Ba2TaSbO6 (R3) / r2SCAN / effective hole mass mh* along the direction of largest mass 0.78 mₑ / splitting between the top two valence bands at the VBM 2.16 eV / smallest splitting between the lowest and next conduction bands near the conduction band minimum 0.27 eV / smallest energy separation to the next band among states near the valence band maximum 1.88 eV
Ga4P4Se3S13 (P1) / r2SCAN+rVV10 / effective hole mass mh* along the direction of largest mass 2.26 mₑ / splitting between the top two valence bands at the VBM 0.47 eV / smallest splitting between the lowest and next conduction bands near the conduction band minimum 0.02 eV / smallest energy separation to the next band among states near the valence band maximum 0.34 eV / energy separation between the CBM and the opposite-spin conduction band edge 0.00 eV / depth of the highest opposite-spin valence state below the valence band maximum 0.00 eV
AgCuI2 (I-42d) / r2SCAN+rVV10 / effective hole mass mh* along the direction of largest mass 0.96 mₑ / splitting between the top two valence bands at the VBM 0.02 eV / smallest splitting between the lowest and next conduction bands near the conduction band minimum 1.51 eV / smallest energy separation to the next band among states near the valence band maximum 0.00 eV
HfS3 (P21/m) / r2SCAN+rVV10 / effective hole mass mh* along the direction of largest mass 4.95 mₑ / splitting between the top two valence bands at the VBM 0.22 eV / smallest splitting between the lowest and next conduction bands near the conduction band minimum 0.64 eV / smallest energy separation to the next band among states near the valence band maximum 0.01 eV / energy separation between the CBM and the opposite-spin conduction band edge 0.00 eV / depth of the highest opposite-spin valence state below the valence band maximum 0.00 eV
Cd9Te8Cl2 (C2) / r2SCAN+rVV10 / effective hole mass mh* along the direction of largest mass 10.37 mₑ / splitting between the top two valence bands at the VBM 0.30 eV / smallest splitting between the lowest and next conduction bands near the conduction band minimum 1.37 eV / smallest energy separation to the next band among states near the valence band maximum 0.06 eV / energy separation between the CBM and the opposite-spin conduction band edge 0.00 eV / depth of the highest opposite-spin valence state below the valence band maximum 0.00 eV
Li9Ag3Sb4 (P-43m) / r2SCAN / effective hole mass mh* along the direction of largest mass 0.29 mₑ / splitting between the top two valence bands at the VBM 0.18 eV / smallest splitting between the lowest and next conduction bands near the conduction band minimum 0.00 eV / smallest energy separation to the next band among states near the valence band maximum 0.00 eV / energy separation between the CBM and the opposite-spin conduction band edge 0.00 eV / depth of the highest opposite-spin valence state below the valence band maximum 0.00 eV
NbSe2Cl2 (C2/m) / r2SCAN+rVV10 / effective hole mass mh* along the direction of largest mass 6.52 mₑ / splitting between the top two valence bands at the VBM 1.11 eV / smallest splitting between the lowest and next conduction bands near the conduction band minimum 0.87 eV / smallest energy separation to the next band among states near the valence band maximum 0.89 eV / energy separation between the CBM and the opposite-spin conduction band edge 0.00 eV / depth of the highest opposite-spin valence state below the valence band maximum 0.00 eV
GaSe (P-6m2) / r2SCAN+rVV10 / effective hole mass mh* along the direction of largest mass 1.62 mₑ / splitting between the top two valence bands at the VBM 1.28 eV / smallest splitting between the lowest and next conduction bands near the conduction band minimum 0.06 eV / smallest energy separation to the next band among states near the valence band maximum 1.08 eV / mean valence-band hole mass parallel to the layers 1.62 mₑ; vs experiment: hole mass = 1.1 m_e (epsilon (AB stacking), in the basal plane, 85 K, ARPES)
Tl2SeO3 (P321) / r2SCAN+rVV10 / effective hole mass mh* along the direction of largest mass 1.80 mₑ / splitting between the top two valence bands at the VBM 0.60 eV / smallest splitting between the lowest and next conduction bands near the conduction band minimum 0.32 eV / smallest energy separation to the next band among states near the valence band maximum 0.53 eV / mean effective mass m* of the heavier charge carrier 0.91 mₑ / heavier-to-lighter carrier mean effective mass ratio 1.17
InTe (P63/mmc) / r2SCAN+rVV10 / effective hole mass mh* along the direction of largest mass 1.07 mₑ / splitting between the top two valence bands at the VBM 1.01 eV / smallest splitting between the lowest and next conduction bands near the conduction band minimum 0.48 eV / smallest energy separation to the next band among states near the valence band maximum 0.87 eV; vs experiment: InTe (tetragonal, I4/mcm): hole mass = 0.26 m_e
BaGaSbO (Pmc21) / r2SCAN / effective hole mass mh* along the direction of largest mass 15.61 mₑ / splitting between the top two valence bands at the VBM 0.26 eV / smallest splitting between the lowest and next conduction bands near the conduction band minimum 0.01 eV / smallest energy separation to the next band among states near the valence band maximum 0.18 eV / energy separation between the CBM and the opposite-spin conduction band edge 0.00 eV / depth of the highest opposite-spin valence state below the valence band maximum 0.00 eV
SrYCuSe3 (Cmcm) / r2SCAN / effective hole mass mh* along the direction of largest mass 1.89 mₑ / splitting between the top two valence bands at the VBM 0.03 eV / smallest splitting between the lowest and next conduction bands near the conduction band minimum 0.37 eV / smallest energy separation to the next band among states near the valence band maximum 0.00 eV / energy separation between the CBM and the opposite-spin conduction band edge 0.00 eV / depth of the highest opposite-spin valence state below the valence band maximum 0.00 eV
MgAl2S4 (P63mc) / r2SCAN+rVV10 (remark: or more) / effective hole mass mh* along the direction of largest mass 50 mₑ
beta-InSe / r2SCAN+rVV10 / effective hole mass mh* along the direction of largest mass 1.74 mₑ / splitting between the top two valence bands at the VBM 1.17 eV / smallest splitting between the lowest and next conduction bands near the conduction band minimum 1.03 eV / smallest energy separation to the next band among states near the valence band maximum 0.99 eV / mean effective mass m* of the heavier charge carrier 0.32 mₑ; vs experiment: InSe (gamma-rhombohedral, R3m): hole mass = 0.17 m_e (along c, quoted measured value from earlier work)
ordered Mg0.5Zn0.5Te (F-43m) / r2SCAN / effective hole mass mh* along the direction of largest mass 0.716 mₑ / splitting between the top two valence bands at the VBM 0.00 eV
K2AgSbBr6 (Fm-3m) / r2SCAN+rVV10 / effective hole mass mh* along the direction of largest mass 0.34 mₑ / splitting between the top two valence bands at the VBM 1.23 eV / smallest splitting between the lowest and next conduction bands near the conduction band minimum 2.22 eV / smallest energy separation to the next band among states near the valence band maximum 1.13 eV / heaviest directional mass among electrons and holes 0.34 mₑ / max(m*_DOS,e, m*_DOS,h) 0.94 mₑ